- Lu3O4Br [No. 123]: r2SCAN heat of formation -3.4 eV atom⁻¹
- TaW3 [Immm], +2% biaxial strain in the (001) plane, other dimensions held: EAM (force field) (remark: without LO-TO splitting) top zone-centre optical mode 208 cm-1
- MoAl2Cu [No. 123]: EAM (force field) (remark: doubtful: it relaxed to a cell whose proportions differ from the given one's by over 8%) bulk modulus B 107 GPa
- GaB2 [No. 191]: HSE06 density of states within about 0.4 eV of the Fermi energy 0.135 states/eV per atom, highest zone-center phonon frequency of the computed cell 918.7 cm-1
- ordered Y2Sc0.5In0.5N3 [No. 6]: PBEsol bulk modulus B 172 GPa
- AlB2PAs2 [No. 44], +3.6% [010] uniaxial strain, lateral dimensions fixed: HSE06 calculated direct band gap 1.807 eV, ΔE vs. the undeformed cell 15.61 meV atom⁻¹, axial stress under uniaxial loading (tensile positive) 8.648 GPa
- CaCsSCl [No. 160]: rVV10 C33 61.30 GPa, C44 16.20 GPa, ν_VRH 0.285, v_L (polycrystal) 3.968 km s⁻¹, polycrystalline transverse sound velocity 2.177 km s⁻¹, Debye temperature from elastic wave velocities 230.9 K
- L12 TiAl3 [Pm-3m]: PBEsol+DMFT largest screened d-shell local moment in the paramagnetic phase 0.152 Bohr magnetons, largest equal-time local magnetic moment of any d shell 1.655 Bohr magnetons, mass enhancement m*/m 1.127
- TiRh2Ga [I4/mmm]: mBEEF density of states within about 0.2 eV of the Fermi energy 0.275 states/eV per atom, average Fermi velocity 6.248 10⁵ m/s
- ordered CaLaAl0.5Ga1.5Si2 [No. 8]: r2SCAN calculated E_gap 0.0 eV
- RbNaI2O6 [Pm]: r2SCAN m_e* 0.49 m0
- CdAlSiN3 [P21], -3% biaxial strain in the (100) plane: HSEsol (remark: without LO-TO splitting) top zone-centre optical mode 964 cm-1
- ordered Mg0.5Zn0.5S0.75Te0.25 [No. 38], at 4 GPa: HSE06 calculated direct band gap 2.076 eV
- CaMg3C6 [Pm]: PBEsol reciprocal of the direction-averaged inverse hole effective mass 1.433 m0, G_VRH 29.50 GPa, aggregate Young's modulus Y (VRH) 79.24 GPa, highest zone-center phonon frequency of the computed cell 1756 cm-1, energy of mixing ΔE_mix (reference states: Mg2C3 and Ca2C3, both in space group Pnnm) 18.4 meV atom⁻¹, ν_VRH 0.343
- GaNbO4 [No. 216]: MS-B86bl cell volume per atom 25 Å³ per atom [experimental value: GaNbO4 (C2): volume = 12.59 Å³/atom (diffraction)]
- ZrSn2N4 [No. 160]: r2SCAN reciprocal of the direction-averaged inverse hole effective mass 1.225 m0
- Rb2As2Cl3F5 [No. 1]: HSE06 (remark: doubtful) reciprocal of the direction-averaged inverse hole effective mass 6.529 m0
- BaAg2SnS2Se2 [C2]: TM cell volume per atom 26 Å³ per atom
- LaCuZnGa2 [No. 119]: PBEsol C33 131.6 GPa, C44 48.31 GPa, ν_VRH 0.280, v_L (polycrystal) 4.547 km s⁻¹, polycrystalline transverse sound velocity 2.514 km s⁻¹, Debye temperature from elastic wave velocities 315.9 K
- FePb2 [No. 136]: rVV10 (remark: not the ground state) calculated E_gap 0.0 eV
- PdAu3N [No. 221]: PBEsol electron-phonon resistivity at 300 K 53 μΩ·cm
- breithauptite (NiSb) [No. 194]: BEEF-vdW lowest zone-centre optic mode frequency (negative when imaginary) 125.1 cm-1
- Li2SnO3 [No. 15]: MS0 calculated E_gap 2.9 eV
- ordered Hg0.5Mg0.5Se [No. 26], biaxially strained by +3.6% in the (001) plane, cell otherwise fixed: r2SCAN lowest zone-centre optic mode frequency (negative when imaginary) 23.51 cm-1